{"compound": "monoclinic AlNbO4", "space_group": "C2/m", "system": "substitutional iridium impurity at the niobium site (IrNb), 16.7% Ir", "method": "DFT (r2SCAN)", "remark": "doubtful: differences from other cells or methods may come from unequal k-meshes, smearings or other settings", "largest spin moment on one atom [μB]": 0.812}
{"compound": "Y2Sc5InN8", "space_group": "R3m", "system": "neutral Y vacancy (site 2 of 2), 48-atom cell", "method": "DFT (PBEsol)", "largest spin moment on one atom [μB]": 0.152}
{"compound": "rhombohedral F6NaRu", "space_group": "R-3", "method": "DFT (r2SCAN)", "remark": "doubtful: it relaxed to a cell whose proportions differ from the given one's by over 8%", "largest spin moment on one atom [μB]": 2.190}
{"compound": "monoclinic Al2CaO4", "space_group": "P2_1/m", "system": "substitutional niobium impurity at the aluminum site (NbAl) (site 2 of 2), 1 in 8", "method": "DFT (r2SCAN)", "remark": "doubtful: differences from other cells or methods may come from unequal k-meshes, smearings or other settings", "largest spin moment on one atom [μB]": 0.968}
{"compound": "cubic Br6K2V", "space_group": "Fm-3m", "method": "hybrid DFT (HSE06)", "largest spin moment on one atom [μB]": 1.107}
{"compound": "HfV2O7", "space_group": "Pa-3", "system": "C substituting for O (next to 2 V), 1 in 28", "method": "DFT (r2SCAN)", "remark": "doubtful: two programs disagree under PBEsol", "largest spin moment on one atom [μB]": 0.989}
{"compound": "orthorhombic CuMnNi3Pd4", "space_group": "Fmm2", "method": "DFT (PBEsol)", "largest spin moment on one atom [μB]": 3.413, "energy of mixing from MnPd4Cu4 and MnPd4Ni4 in the I4/mmm structure [meV/atom]": 10.59}
{"compound": "cubic perovskite BaMoO3", "space_group": "Pm-3m", "system": "substitutional cerium impurity at the barium site (CeBa), 25% Ce", "method": "PBEsol+U", "largest spin moment on one atom [μB]": 0.957}
{"compound": "CuMoO4-III", "method": "vdW-DF-cx", "remark": "not the ground state", "largest spin moment on one atom [μB]": 0.001}
{"compound": "RbMgCrBr6", "space_group": "P312", "system": "(11-20) surface, 6.6 Å film", "method": "DFT (r2SCAN)", "largest spin moment on one atom [μB]": 2.877}
{"compound": "cubic AlNbO6Sr2", "space_group": "Fm-3m", "system": "substitutional lutetium impurity at the strontium site (LuSr), 1 in 8", "method": "HLE16", "largest spin moment on one atom [μB]": 0.326}
{"compound": "tetragonal F2MnS2Sr2", "space_group": "P-4m2", "method": "MS1", "largest spin moment on one atom [μB]": 4.153}
{"compound": "K2CuO2", "system": "(110) film, about 11 Å thick (on the ordered crystal's own axes)", "method": "SCAN+rVV10", "largest spin moment on one atom [μB]": 0.399}
{"compound": "triclinic Br10CoY6", "space_group": "P-1", "system": "(010) surface, 8.0 Å film", "method": "r²SCAN+rVV10", "largest spin moment on one atom [μB]": 0.330}
{"compound": "Ni2SiO4", "space_group": "Fd-3m", "method": "TASK", "largest spin moment on one atom [μB]": 1.724, "measured": "Ni2SiO4 (Pnma): ordered moment = 2.08 μB (for Ni, 2 K, neutron powder diffraction)"}
{"compound": "Gd3SbO3", "space_group": "C2/m", "method": "hybrid DFT (HSE06)", "remark": "not the ground state", "largest spin moment on one atom [μB]": 6.933}
{"compound": "tetragonal O2Pr2Te", "space_group": "I4/mmm", "method": "DFT (r2SCAN)", "largest spin moment on one atom [μB]": 1.830}
{"compound": "orthorhombic MgGeN2", "space_group": "Pna21", "system": "W substituting for Mg, 1 in 8", "method": "PBEsol+U", "remark": "doubtful: differences from other cells or methods may come from unequal k-meshes, smearings or other settings", "largest spin moment on one atom [μB]": 1.368}
{"compound": "tetragonal F4O3Pu4S", "space_group": "I-42m", "method": "BEEF-vdW", "largest spin moment on one atom [μB]": 5.016}
{"compound": "orthorhombic AlMoO8Sr4", "space_group": "Cmmm", "system": "neutral oxygen vacancy (VO) (next to 1 Al), 28-atom cell", "method": "BEEF-vdW", "remark": "doubtful: differences from other cells or methods may come from unequal k-meshes, smearings or other settings", "largest spin moment on one atom [μB]": 1.503}
{"compound": "trigonal BaIrO6Pt", "space_group": "P312", "system": "(11-20) surface, 10.6 Å film", "method": "DFT (r2SCAN)", "largest spin moment on one atom [μB]": 0.749}
{"compound": "PbMn2I6", "space_group": "C2/m", "method": "BEEF-vdW", "largest spin moment on one atom [μB]": 4.400}
{"compound": "monoclinic NiO3Si", "space_group": "C2/c", "system": "(001) surface, 4.9 Å film", "method": "DFT (r2SCAN)", "largest spin moment on one atom [μB]": 1.683}
{"compound": "mazorite (Ba3O8P2)", "system": "substitutional scandium impurity at the barium site (ScBa) (6-fold site), 8.33% Sc", "method": "vdW-DF2", "remark": "doubtful: the cells may differ in a second way, such as a distortion that only some of them made, so their differences needn't come from the stated change", "largest spin moment on one atom [μB]": 0.793}